Task: estimate the DFT (PBE) result for SmCo4C [P6/mmm].
Answer: a 5.051 Å and c-axis length 6.686 Å

Q: What does vdW-DF-C09 give for TaVO5 [I4mm] (at 4 GPa)?
A: The volume per atom is 16.5 A^3/atom.
Measurements on TaVO5 (Pnma) at ambient pressure find a volume of 16.19 Å³/atom (diffraction).

Q: What does MACE-MPA-0 (machine-learned potential) give for RuCo2NiSi4 [R-3m] (uniaxial strain ε = -1.2% along [11-20])?
A: The volume per atom is 11.2 A^3/atom.

Task: estimate the DFT (PBEsol) result for KLaHfRuO6 [F-43m].
Answer: magnetic moment per atom 0.20 Bohr magnetons per atom

Task: estimate the PBE+U result for β-CsCoO2.
Answer: largest local spin magnetic moment μ_spin 2.830 μB
As measured, CsCoO2 (Cmce) has an ordered moment of 2.628 μB (for Co, 300 K, neutron powder diffraction).

Q: What does DFT (PBE) give for Co6HfZr2Si6 [C2/m] (under biaxial strain of +2% in the (100) plane)?
A: The mean density of states in a window of roughly ±0.4 eV centred on EF is 0.658 states/eV per atom, the total energy per atom referenced to zero strain is 10.67 meV atom⁻¹ and the average in-plane normal stress (+ tensile, − compressive) is 5.868 GPa.

Task: estimate the DFT (PBEsol) result for LaEuP2O8 [I-4m2] (under biaxial strain of +1% in the (110) plane).
Answer: a 7.100 Å, c-axis length 6.277 Å, density ρ 5.049 g/cc, average nearest-neighbour interatomic distance 1.695 Å, shortest O nearest-neighbour distance 1.550 Å and d_max from O to its first coordination shell 1.554 Å

Q: What does rVV10 give for Sn2ZrMo2S10 [P-3m1]?
A: The enthalpy of formation is -0.74 eV/atom.

Q: What does PET-OMat-S (machine-learned potential) give for cubic TiH2 (under an applied pressure of 3 GPa)?
A: The volume per atom is 7.0 A^3/atom.
In experiments on TiH2 (Fm-3m) at ambient pressure, the volume is 7.25 Å³/atom (diffraction).

Task: estimate the r2SCAN meta-GGA result for Ni2CuPb [P3m1].
Answer: mean density of states in a window of roughly ±0.4 eV centred on EF 0.576 states/eV per atom

Task: estimate the DFT (PBE) result for Ga4Te2SeS [Pm].
Answer: directionally averaged hole effective mass (harmonic mean) 0.833 m_e

Q: What does DFT (PBE) give for GeTaCSn [Pmm2] (under an applied pressure of 5 GPa)?
A: The mean density of states in a window of roughly ±0.2 eV centred on EF is 0.505 states/eV per atom.

Q: What does AM05 give for delta1-MoN (uniaxial strain ε = +2% along [1-100])?
A: The mean density of states in a window of roughly ±0.2 eV centred on EF is 0.541 states/eV per atom and the average Fermi velocity is 6.260 10⁵ m/s.

Task: estimate the WC result for spinel ZnIn2O4 (uniaxial strain ε = +1.2% along [001]).
Answer: volume per atom 13.0 A^3/atom

Task: estimate the DFT (PBEsol) result for Au3InSn [P2/m] (lattice parameters set to Au3InBi values) (remark: doubtful: the k-mesh, or the interpolation on it, may be too coarse).
Answer: mean density of states in a window of roughly ±0.2 eV centred on EF 0.305 states/eV per atom

Q: What does GFN1-xTB (tight binding) give for Bi3SbSeTe5 [Cm] (under biaxial strain of +2% in the (100) plane)?
A: The volume per atom is 29.8 A^3/atom.

Q: What does DFT (PBEsol) give for Sr2CoVO6 [P4/mmm] (under an applied pressure of 16 GPa)?
A: The calculated electronic band gap is 0.00 eV.

Q: What does DFT (PBEsol) give for Ni6GeSi2 [P-6] (at 9 GPa)?
A: The a is 6.372 Å, the c-axis length is 2.698 Å, the density ρ is 8.418 g/cc, the average nearest-neighbour interatomic distance is 2.310 Å and the Ni-site bond distance averaged over the first neighbor shell is 2.430 Å.

Q: What does DFT (PBE) give for Pd4SiGe3 [Pm]?
A: The density ρ is 8.600 g/cc, the average nearest-neighbour interatomic distance is 2.503 Å, the a is 5.810 Å, the cell length b is 3.536 Å, the c-axis length is 6.313 Å and the conventional unit-cell parameter β is 90.02 degrees.

Task: estimate the DFT-LDA result for In4C2Sn [R3m].
Answer: calculated electronic band gap 0.00 eV

Task: estimate the DFT (PBEsol) result for VW2CN2 [P3m1].
Answer: mean density of states in a window of roughly ±0.2 eV centred on EF 0.340 states/eV per atom, Drude plasma energy ħω_p averaged over directions 4.277 eV, ħω_p,ab 4.437 eV, Drude plasma frequency for light polarized along c 3.938 eV, product of resistivity and electron mean free path, averaged over directions 11.93 10⁻¹⁶ Ω m² and ρ0λ within the basal plane 11.57 10⁻¹⁶ Ω m²

Task: estimate the DFT (PBEsol) result for a sheet of SnGeS2 (remark: doubtful).
Answer: E_vac − E_CBM 3.19 eV

Task: estimate the PET-OMAD-S (machine-learned potential) result for an atomically thin sheet of ZrTe2 (+1% uniaxial strain along the shortest lattice vector).
Answer: total energy per atom referenced to zero strain 0.643 meV atom⁻¹ and uniaxial membrane stress (negative in compression) 0.439 N/m

Task: estimate the revPBE result for KSr2AsCl2 [P-6m2].
Answer: calculated Eg^dir 0.873 eV

Q: What does DFT (PBE) give for ReRh [P4/mmm] (uniaxial strain ε = -1% along [110])?
A: The volume per atom is 14.3 A^3/atom.

Task: estimate the DFT (PBEsol) result for PbVSe3 [Pm-3m] (remark: not the ground state).
Answer: mean density of states in a window of roughly ±0.2 eV centred on EF 0.907 states/eV per atom and DOS spin polarization near EF 60.65 %

Q: What does WC give for Mo6PbSn [Pm-3] (lattice parameters set to Nb6PbSn values)?
A: The mean density of states in a window of roughly ±0.2 eV centred on EF is 0.704 states/eV per atom.

Task: estimate the CHGNet 0.3.0 (machine-learned potential) result for Sc2YBAs4 [Pmmm] (under an applied pressure of 5 GPa).
Answer: volume per atom 19.4 A^3/atom

Q: What does GFN1-xTB (tight binding) give for NiSi2 [Fm-3m] (-1.6% uniaxial strain along [001])?
A: The lowest zone-center optical phonon frequency (negative if imaginary) is 170.9 cm⁻¹.

Q: What does PET-OMat-S (machine-learned potential) give for NiAuSi4 [P4/mmm] (under an applied pressure of 3 GPa)?
A: The volume per atom is 15.6 A^3/atom.

Task: estimate the PBE+D3(BJ) result for In3TeSeS [Cm] (under biaxial strain of +1% in the (100) plane).
Answer: directionally averaged hole effective mass (harmonic mean) 0.225 m_e, total energy per atom referenced to zero strain 0.872 meV atom⁻¹ and average in-plane normal stress (+ tensile, − compressive) 0.443 GPa

Task: estimate the PET-OMat-S (machine-learned potential) result for MgCdPCl [Pmm2].
Answer: lowest zone-center optical phonon frequency (negative if imaginary) 54.66 cm⁻¹